When tetragonal ZrTi$_{2}$CuO (space group I4/mcm) is calculated with HSE06, the theoretical bandgap is 0.00 eV.
We ran r2SCAN on L12 Co$_{3}$Pt and found that its volumetric mass density is 12.66 g/cm3, its average nearest-neighbor distance ⟨d$_{NN}$⟩ is 2.583 Å, its a is 3.653 Å and its ⟨d⟩ from the Co site to its 12 NNs is 2.583 Å. Experimentally, Co3Pt (Pm-3m) has a = 3.664 Å.
When Rh10SnPb (space group C2/m) (-1% uniaxial strain along [100]) is calculated with PET-OMat-S (machine-learned potential), the strain energy per atom is 0.897 meV atom⁻¹ and the axial stress under uniaxial loading (tensile positive) is -1.887 GPa.
When orthorhombic PtGe$_{2}$ (space group Pnnm) (+2% biaxial strain in the (001) plane) is calculated with r2SCAN (remark: without LO-TO splitting), the top zone-centre optical mode is 241 1/cm.
When orthorhombic ScWN$_{3}$ (space group Ama2) is calculated with GW (G0W0 from HSE06), the theoretical direct gap E$_{g}$,dir is 2.838 eV.
When orthorhombic VPd (space group Pmma) is calculated with mBEEF, the average volume per atom is 13.7 Å³ per atom.
When cubic Fe$_{3}$O$_{4}$ (space group Fd$\bar{3}$m) (at 5 GPa) is calculated with PBEsol, the lowest zone-center optical phonon frequency (negative if imaginary) is 172.9 1/cm.
When Zn2HgPI3 (space group Pm) (on the lattice of Zn2HgAsI3) is calculated with TASK, the theoretical direct gap E$_{g}$,dir is 2.569 eV.